Computed values

| Formula | Space group | Case | experiment | Method | Remark | Result |
|---|---|---|---|---|---|---|
| trigonal Cd₂S₃Zn | No. 156 | - | - | HSE06@PBE | - | theoretical band gap 2.22 eV |
| Sc3In | Pm-3m | - | - | GGA-PBEsol | - | DOS within ~0.2 eV of EF 1.774 states/eV per atom; Fermi-surface average of vF 1.811 10⁵ m/s; unscreened plasma energy averaged over polarisation directions 3.178 eV; orientationally averaged ρλ figure of merit 11.50 10⁻¹⁶ Ω m² |
| tetragonal Ge₂TiW | No. 99 | - | - | r²SCAN | doubtful | ρ0 × λ (∥ c) 28.42 10⁻¹⁶ Ω m² |
| rock salt strontia | No. 225 | at p = 9 GPa | SrO (Fm-3m) at ambient pressure: a = 5.143 Å (diffraction); SrO (cubic, Fm-3m) at ambient pressure: density = 5.1 g/cm³ (298 K) | GGA-PBEsol | - | cell length a 4.999 Å; theoretical density 5.509 g/cm³; ⟨dNN⟩ 2.500 Å; shortest O–neighbor distance in the first coordination shell 2.500 Å; d_max from O to its first coordination shell 2.500 Å; (V − V0)/V0 -7.682 % |
| Ti2AlN | P63/mmc | at 15 GPa | - | r²SCAN | - | DOS within ~0.2 eV of EF 0.418 states/eV per atom |
| wurtzite aluminum nitride | No. 186 | -1% biaxial strain parallel to (0001) | unstrained AlN (P63mc): volume = 10.43 Å³/atom (diffraction) | GGA-PBEsol | - | volume 10.3 Å3/atom |
| antifluorite K2Se | Fm-3m | - | - | PET-OMAD-S (machine-learned potential) | - | bulk modulus 16 GPa |
| cubic Mo₂NbTi | No. 225 | - | - | r²SCAN | - | bulk modulus 201 GPa |